[PET-OMat-S (machine-learned potential)] Ag₄CuIn₃ (P2/m, No. 10): volume per atom = 19 Å³ per atom
[BEEF-vdW] Sc₄ZrS (C2/c, No. 15), external pressure of 2 GPa: volume per atom = 22 Å³ per atom
[r²SCAN] SrAu₂Ga₂ (P4/nmm, No. 129): volume per atom = 21 Å³ per atom
[GGA-PBEsol] CrPt₂In (P4/mmm, No. 123), +1.2% (001) biaxial strain: volume per atom = 16 Å³ per atom
[SevenNet-l3i5 (machine-learned potential)] TiTe₃Se (Ama2, No. 40): volume per atom = 29 Å³ per atom
[r²SCAN] cubic RbCaF₃: volume per atom = 18 Å³ per atom [measured: volume = 17.56 Å³/atom (diffraction)]
[HSE] CaTiGe₂O₇ (C2, No. 5), -0.5% (001) biaxial strain: volume per atom = 12 Å³ per atom
[HSE06+D3] N3Cl (Cmc21), at 4 GPa: volume per atom = 14 Å³ per atom
[GGA-PBEsol] CuFeBr2I2 (P1), +1% biaxial strain in the (010) plane: volume per atom = 32 Å³ per atom
[GGA-PBEsol] Ni₅RuAl₆ (Cmmm, No. 65): volume per atom = 12 Å³ per atom
[r²SCAN] CsRbNa2SeS (Amm2): volume per atom = 31 Å³ per atom
[vdW-DF-cx] AgIn₂H₇ (R3̄m, No. 166): volume per atom = 11 Å³ per atom
[HSE] MoPtGa (Cmmm) (remark: doubtful: it relaxed to a cell whose proportions differ from the given one's by over 8%): volume per atom = 15 Å³ per atom
[HSE] Ru2PtNiAl4 (P4mm): volume per atom = 13 Å³ per atom
[DFT-LDA] ScRhInAl4 (P4/mmm): volume per atom = 17 Å³ per atom
[SOGGA] CoAg₂CuIn₂ (P3m1, No. 156): volume per atom = 16 Å³ per atom